Formula & Symmetry & System & Theory & Remark & V/N [Å3/atom] & measured \\
\hline
Au2CdGeS4 & Pmn21 & -1.6% biaxial strain in the (100) plane & DFT (PBEsol) & - & 21.7 & - \\
cadmium gallate & P-42m & - & DFT (PBEsol) & - & 14.1 & - \\
Zn2Cd6S7Se & P3m1 & - & r2SCAN meta-GGA & - & 24.4 & - \\
TaCo$_{2}$Al$_{3}$ & P4/mmm & - & r2SCAN meta-GGA & - & 13.0 & - \\
FeCo$_{2}$PtN & P4/mmm & 9 GPa & MACE-MPA-0 (machine-learned potential) & - & 10.5 & - \\
Ca$_{2}$CdO$_{2}$I$_{2}$ & C2/m & - & DFT-LDA & - & 22.1 & - \\
Hg$_{6}$S$_{4}$SeTe & P3m1 & -1% uniaxial strain parallel to [11-20] & Stillinger-Weber (force field) & - & 26.7 & - \\
WCo$_{3}$CuAl$_{3}$ & P4mm & - & r2SCAN meta-GGA & - & 12.8 & - \\
Mg4Bi3SbO14 & C2/m & - & r2SCAN meta-GGA & - & 12.2 & - \\
UPd4Al & F-43m & - & r2SCAN meta-GGA & - & 17.2 & - \\
C$_{6}$H$_{8}$B$_{2}$O$_{4}$ & P-1 & +2.4% biaxial strain parallel to (010) & r2SCAN+D3(BJ) & - & 8.9 & unstrained C6H8B2O4 (P-1): volume 9.30 Å³/atom (293 K, diffraction) \\
RbLi2BrCl2 & Immm & -1.6% uniaxial strain along [010] & r2SCAN+rVV10 & - & 23.8 & - \\
B$_{2}$ClBr$_{5}$ & Pm & - & HSE06+D3 & - & 34.0 & - \\
Au$_{7}$Cu & I4/mmm & - & DFT (PBEsol) & - & 16.4 & - \\
TiMnPd6 & P4/mmm & - & MACE-MPA-0 (machine-learned potential) & - & 15.3 & - \\
W$_{3}$Pd$_{2}$ & I4/mmm & +3% biaxial strain parallel to (110) & EAM (force field) & doubtful: this method may have relaxed the cell to another structure than the given one & 15.6 & - \\